First-principles data

formula; space group; case; theory; remark; result; experimental value
WMo3S6Se2; No. 25; -; HSE06@PBE; -; calculated band gap 1.35 eV; -
TaNbO5; No. 6; uniaxial ε_[100] = +2%, ε_⊥ = 0; HSE06@PBE; -; calculated band gap 3.77 eV; -
Al4N3P; No. 187; -; r²SCAN+D3(BJ); -; volume 18.0 Å³ per atom; -
Ge3Si3N8; Pm; +0.8% biaxial strain in the (010) plane; GGA-PBEsol; -; "lattice constant a 7.884 Å; lattice constant b 2.986 Å; lattice constant c 7.910 Å; density 4.259 g/cm³; mean distance to the nearest neighbour 1.777 Å; shortest distance from Ge to its first shell of neighbours 1.804 Å"; -
ordered Si2.5Ge1.5C; No. 119; under biaxial strain of +1% in the (001) plane; PET-OMAD-S (machine-learned potential); -; volume 16.3 Å³ per atom; -
Zr4Al2CN; No. 164; -; GGA-PBEsol; -; "lattice constant a 3.264 Å; lattice constant c 14.35 Å; density 5.579 g/cm³; mean distance to the nearest neighbour 2.444 Å; shortest distance from Zr to its first shell of neighbours 2.254 Å; longest distance from Zr to its first shell of neighbours 2.270 Å"; -
MnCoB2; I-4m2; -; PET-OMat-S (machine-learned potential); -; bulk modulus 280 GPa; -
ordered Sc0.5In0.5N; No. 166; -; GGA-PBE; without LO-TO splitting; top optical phonon 564 cm⁻¹; -
LiPbH3; No. 221; -; DFT-LDA; -; "Poisson's ratio (Hill average) 0.316; longitudinal speed of sound in a polycrystal 3.343 km/s; transverse speed of sound in a polycrystal 1.732 km/s; elastic Debye temperature 267.6 K"; -
Al4TeSeS2; -; two-dimensional structure; LAK; doubtful; mean electron mass 0.46 electron masses; -
PbWS4; No. 88; -; GGA-PBEsol; without LO-TO splitting; top optical phonon 468 cm⁻¹; -
CuRhO2; No. 166; at p = 6 GPa; DFT-LDA; -; calculated band gap 0.00 eV; CuRhO2 (R-3m): optical gap 1.9 eV (roughly, at an unstated temperature, by diffuse reflectance, on a powder)